How well do first-principles methods describe Mg2Zn11 (Pm-3)?

Volume. Calculations give 15.19 Å³/atom with r2SCAN, 15.02 Å³/atom with PBEsol and 14.98 Å³/atom with r²SCAN+rVV10. In the lab it is 16.04 Å³/atom (diffraction).

Formation energy. Calculations give -0.074 eV/atom with PBEsol, -0.084 eV/atom with r2SCAN and -0.079 eV/atom with r²SCAN+rVV10. In the lab it is -116.5 kJ/mol, or -0.09286 eV/atom (formation enthalpy, 298 K, acid solution calorimetry).